Simulation summary

Q: What does HSE06 give for GeBr2 in P-3m1?
A: The calculated least direct gap is 2.99 eV.

Q: What does HSE06 give for ordered Na0.5Li1.5S in P4/nmm?
A: The calculated least direct gap is 4.18 eV.

Task: estimate the HSE06 result for CuTe2Br in P2_1/c.
Answer: calculated least direct gap 1.58 eV
In the lab, CuTe2Br (P21/c) shows an optical gap of 1.2 eV (single crystal, 298 K, spectral reflectance).

Q: What does r2SCAN+rVV10 give for Cs2NaRhF6 in R-3m?
A: The calculated least direct gap is 2.79 eV.

Q: What does r2SCAN+D4 give for IrTe6Cl3 in R-3c?
A: The calculated least direct gap is 1.60 eV.

Q: What does HSE06 give for TiAlO3 in R32?
A: The calculated least direct gap is 1.63 eV.

Task: estimate the HSE06 result for ScBaKF6 in Imm2.
Answer: calculated least direct gap 8.17 eV

Q: What does HSE06 give for Sr4Zr3(CN2)10 in P21212?
A: The calculated least direct gap is 3.98 eV.

Q: What does HSE06 give for Cs2H(SH) in I4/m?
A: The calculated least direct gap is 4.03 eV.

Task: estimate the HSE06 result for Na2Ca3AuSb3 in Imm2.
Answer: calculated least direct gap 1.71 eV, density 4.22 g/cm³ and energy above competing phases 109 meV/atom

Task: estimate the HSE06 result for BaLa2PdO5 in P4/mbm.
Answer: calculated least direct gap 4.30 eV

Q: What does HSE06 give for Sr2(CO3)(SeO3) in P21/m?
A: The calculated least direct gap is 6.03 eV.

Q: What does HSE06 give for MgZn2BN3 in P63mc?
A: The calculated least direct gap is 1.85 eV.

Q: What does HSE06 give for AlKP2O7 in P2_1/c?
A: The calculated least direct gap is 7.49 eV.

Task: estimate the r2SCAN+rVV10 result for BeCu2F6 in Pnma.
Answer: calculated least direct gap 1.53 eV

Q: What does HSE06 give for RbScP2O7 in R3m?
A: The calculated least direct gap is 6.46 eV.

Q: What does r2SCAN give for B3 MgS?
A: The calculated least direct gap is 4.15 eV.

Task: estimate the HSE06 result for PbCa2O4 in Pbam.
Answer: calculated least direct gap 3.12 eV, calculated band gap with spin-orbit coupling 2.88 eV, density 6.06 g/cm³ and energy above competing phases -34 meV/atom
When it is measured, the band gap is 2.94 eV (orthorhombic, powder).

Task: estimate the HSE06 result for Tl2SnS3 in C2/m.
Answer: calculated least direct gap 1.48 eV
Experimentally, it has a band gap of 1.44 eV (monoclinic).

Task: estimate the HSE06 result for Rb3CN4Br in P1.
Answer: calculated least direct gap 6.14 eV

Q: What does HSE06 give for SiN2H4 in Cmc2_1?
A: The calculated least direct gap is 2.32 eV.

Task: estimate the r2SCAN result for PtSrH4 in P4/mmm.
Answer: calculated least direct gap 0.50 eV

Q: What does HSE06 give for GaSrCsH6 in F-43m?
A: The calculated least direct gap is 3.55 eV.

Task: estimate the HSE06+D3 result for KC2N3 in C2/c.
Answer: calculated least direct gap 4.55 eV and density 2.04 g/cm³

Task: estimate the r2SCAN result for Ca4Si9O19F6 in P2.
Answer: calculated least direct gap 5.87 eV

Task: estimate the HSE06 result for CuDy3GeS7 in P6_3 (remark: 4f levels left out).
Answer: calculated least direct gap 2.85 eV

Q: What does HSE06 give for NaSb3O4Cl2 in Amm2?
A: The calculated least direct gap is 3.47 eV.

Q: What does HSE06 give for MnK2AsCl in P4/nmm?
A: The calculated least direct gap is 1.61 eV.

Task: estimate the PBE0 result for PbBaBr3Cl in Pmc2_1.
Answer: calculated least direct gap 4.86 eV, calculated band gap with spin-orbit coupling 4.04 eV and density 5.37 g/cm³

Q: What does HSE06 give for RbLa2CuTeSe3 in Cmcm?
A: The calculated least direct gap is 2.04 eV.

Q: What does HSE06 give for Zn2CdLi3Sb3 in Imm2?
A: The calculated least direct gap is 1.31 eV.

Q: What does HSE06 give for ThBr2Cl2 in C2/m?
A: The calculated least direct gap is 4.84 eV.